First-principles data

As measured, CdTe (F-43m) has a volume of 34.01 Å³/atom (diffraction). CdTe was studied in the RPA on the volume (on r2SCAN's orbitals), where its volume by the RPA equals 34.39 Å³ per atom.
Within r2SCAN+rVV10, NiSn4 [Ccce] (no spin) is found to have an energy of formation of -0.05 eV per atom.